Within r²SCAN, TiTaVN3 (Imm2) is found to have a V/N of 9.7 Å³ per atom.
Within r²SCAN, WAl5 (P6322) (+1.6% uniaxial strain along [0001]) is found to have a V/N of 15.2 Å³ per atom.
Within PBE, Cd2HgS3 (P3m1) is found to have a V/N of 26.3 Å³ per atom.
Within SevenNet-l3i5 (machine-learned potential), AgGaSTe (R3m) is found to have a V/N of 21.7 Å³ per atom.
2H-tungsten diselenide was studied in LDA, where its V/N equals 19.5 Å³ per atom. In experiments on it, the volume is 20.26 Å³/atom (diffraction).
Within PBE+U, Gd2Rh12As7 (P-3) is found to have a V/N of 16.1 Å³ per atom.
4H-silicon (P6_3/mmc) was studied in r²SCAN, where its V/N equals 20.1 Å³ per atom. Experimentally, Si (Fd-3m) has a volume of 20.02 Å³/atom (diffraction).
C49-titanium disilicide (ε_[010] = +0.75%, uniaxial) was studied in PET-OMat-S (machine-learned potential), where its V/N equals 14.5 Å³ per atom. Experimentally, unstrained TiSi2 (Fddd) has a volume of 14.14 Å³/atom (diffraction).
Al3P2As (C222) was studied in PBEsol, where its V/N equals 21.2 Å³ per atom.
Sn4S5Se3 (Cm) (-1.5% biaxial strain parallel to (001)) was studied in PET-OMat-S (machine-learned potential), where its V/N equals 25.0 Å³ per atom.
Within PBEsol, lanthanum orthoferrite (LaFeO3) (Imma) is found to have a V/N of 11.2 Å³ per atom. Experiment gives LaFeO3 (Pnma) a volume of 12.14 Å³/atom (275 K, diffraction).
HfZrSnO6 (P3m1) (at 2.5 GPa) was studied in PBE, where its V/N equals 11.0 Å³ per atom.
Within PBEsol, Ba2ZrSnO6 (P4/mmm) (P4/mmm chemical order, 33% hetero-pairs) is found to have a V/N of 14.4 Å³ per atom.
Within PBE, Ca2SeSO6 (Pmn2_1) (+2.4% biaxial strain parallel to (001)) is found to have a V/N of 14.9 Å³ per atom.
Within PET-OMat-S (machine-learned potential), Pb3SnTe4 (Cmmm) is found to have a V/N of 34.9 Å³ per atom.
Within optB88-vdW, trigonal Se (P3121) (remark: doubtful: it relaxed to a cell whose proportions differ from the given one's by over 8%) is found to have a V/N of 26.2 Å³ per atom. As measured, Se (P3121) has a volume of 27.26 Å³/atom (diffraction).
Within PBE, GeBiSbSe4 (I-4m2) is found to have a V/N of 27.4 Å³ per atom.
SbBN2 (P3m1) (at 4 GPa) was studied in PBEsol, where its V/N equals 10.2 Å³ per atom.
K4HBr3 (P4/mmm) was studied in PBEsol, where its V/N equals 33.1 Å³ per atom.
CaHfMoO6 (P312) was studied in PET-OMat-S (machine-learned potential), where its V/N equals 13.7 Å³ per atom.
Within PBEsol, Mg3Sb2P4 (P-43m) is found to have a V/N of 25.2 Å³ per atom.
AlInN2 (Pm) (Pm chemical order, 56% hetero-pairs) was studied in PBEsol (remark: doubtful: the cells may differ in a second way, such as a distortion that only some of them made, so their differences needn't come from the stated change), where its V/N equals 11.1 Å³ per atom.
Within MACE-MPA-0 (machine-learned potential), NaKNiF4 (I4mm) (+1.2% biaxial strain parallel to (001)) is found to have a V/N of 15.0 Å³ per atom.
Ti3CN2 (C2/m) (C2/m order) was studied in r²SCAN, where its V/N equals 9.7 Å³ per atom.